Ga₄Pt₄Sr₃ in I-43m / r2SCAN meta-GGA / imaginary dielectric function ε_2 (interband only) at 3 eV 7.9 / imaginary dielectric function ε_2 (interband only) at 5 eV 6.2
CrO₆RhTi in P4₂nm / r2SCAN+U / intraband plasma frequency 1.18 eV / rms band velocity at the Fermi level 1.88 ×10⁵ m/s / ρ_0λ product 70.5 ×10⁻¹⁶ Ω m² / minimum unscreened plasma frequency 0.72 eV / largest principal plasma frequency 1.35 eV / resistivity–mean free path product along the best axis 54.5 ×10⁻¹⁶ Ω m²
AmO₉Si₃Ti in P-6c2 / r2SCAN+U / titanium electric field gradient (V_zz) -1.99 ×10²¹ V/m² / EFG asymmetry (Ti) 0.00 / magnitude of the Ti quadrupole coupling constant 11.9 MHz / frequency of the uppermost Ti NQR line 2.55 MHz / silicon electric field gradient (V_zz) 2.55 ×10²¹ V/m² / EFG asymmetry (Si) 0.67
Ba₆Mn₅OS₁₅ in C222₁ / r2SCAN meta-GGA / E_hull 50 meV per atom / E_coh 4.39 eV per atom / volumetric mass density 4.36 g/cm3
CrNiRh in Imm2 / r2SCAN meta-GGA / chromium 3d density of states at the Fermi energy per eV per chromium atom 0.84 / nickel 3d density of states at the Fermi energy per eV per nickel atom 0.86 / rhodium 4d density of states at the Fermi energy per eV per rhodium atom 0.71
Cl₅CuKMn in C2/c / r2SCAN+U+rVV10 / potassium electric field gradient (V_zz) 1.74 ×10²¹ V/m² / EFG asymmetry (K) 0.16 / magnitude of the K quadrupole coupling constant 2.54 MHz / frequency of the uppermost K NQR line 1.28 MHz / copper electric field gradient (V_zz) -14.3 ×10²¹ V/m² / EFG asymmetry (Cu) 0.00
Cl₅CsHgTl₂ in I4/mcm / r2SCAN+rVV10 / E_hull 9 meV per atom / E_coh 2.79 eV per atom / volumetric mass density 5.68 g/cm3 / formation energy per atom including spin-orbit coupling -1.325 eV per atom
TiIrBi in F-43m / r2SCAN meta-GGA / E_form -0.6 eV per atom
Ba2LaRuO6 in C2/m / r2SCAN meta-GGA / largest magnetic moment from the spin density integrated over an atomic sphere 1.61 μ_B; vs experimental value: ordered moment = 1.96 μB (for Ru, give or take 0.1, by neutron diffraction)
BaCeF₈Tl₂ in Pmmm / r2SCAN shifted to the HSE06 gap / refractive index extrapolated to infinite wavelength 1.77 / high-frequency relative permittivity 3.15 / refractive index at a wavelength of 589 nm 1.93 / Δn(λ → ∞) 0.055 / Δn(589 nm) 0.147 / energy at which direct absorption first reaches 1 per micrometre 2.30 eV
MgNaP in P4/nmm / r2SCAN meta-GGA / effective mass of electrons 0.40 m_e
CrHf₃Pt₁₂ in P4/mmm / r2SCAN meta-GGA / theoretical E_g (with SOC) 0.00 eV
AlBaLaS₄ in P2₁/m / r2SCAN+rVV10 shifted to the HSE06 gap / index of refraction along b at a wavelength of 589 nm 2.36 / refractive index for 589 nm light polarised at an angle of 49° to the a-axis 2.37 / n(589 nm) at 31° from c 2.40
CHfZr in P3m1 / r2SCAN meta-GGA / imaginary dielectric function ε_2 (interband only) at 3 eV 14 / imaginary dielectric function ε_2 (interband only) at 5 eV 10
Ni₂P in Fm-3m / r2SCAN meta-GGA / C11 254 GPa / C12 174 GPa / C44 84.5 GPa
B₂GaMg₂Rh₅ in P4/mbm / r2SCAN meta-GGA / magnesium electric field gradient (V_zz) -0.47 ×10²¹ V/m² / EFG asymmetry (Mg) 0.79 / magnitude of the Mg quadrupole coupling constant 2.25 MHz / frequency of the uppermost Mg NQR line 0.616 MHz / gallium electric field gradient (V_zz) 3.70 ×10²¹ V/m² / EFG asymmetry (Ga) 0.00
AlIn₅Zr₆ in Immm / r2SCAN meta-GGA / density of states at the Fermi energy 0.56 per eV per atom
Br₂FeO₃Sb₂ in P-1 / HSE06 hybrid DFT / theoretical bandgap energy 2.9 eV
ClI₃Rb₄ in Cmmm / r2SCAN+rVV10 shifted to the HSE06 gap / refractive index extrapolated to infinite wavelength 1.67 / high-frequency relative permittivity 2.78 / refractive index at a wavelength of 589 nm 1.70 / Δn(λ → ∞) 0.003 / Δn(589 nm) 0.004 / Abbe number 30
Sn₃Sr in R-3m / r2SCAN meta-GGA / ρλ product along the least favorable axis 28.8 ×10⁻¹⁶ Ω m²
Hf₄MnSb₂ in I4/mcm / r2SCAN meta-GGA / d ln μ/d ln V of the magnetic moment μ 1.62 / modulus of hydrostatic compression 89.1 GPa
Hf₅Rh₄Zn in P4/mmm / r2SCAN meta-GGA / wavelength of the reflectance dip 420 nm / reflectivity at the bottom of the spectral dip 35 %
CCuFeLa₂ in P4/mmm / r2SCAN meta-GGA / real relative permittivity (n² − k²) at 633 nm 1.2 / absorptive part ε_2 of the complex permittivity for 633 nm light 16
AgK₃Se₈Sn₃ in P4/nbm / r2SCAN+rVV10 / E_hull 1 meV per atom / E_coh 3.32 eV per atom / volumetric mass density 4.60 g/cm3 / formation energy per atom including spin-orbit coupling -0.792 eV per atom; vs experimental value: density = 4.592 g/cm³ (tetragonal, single crystal, calculated from X-ray cell)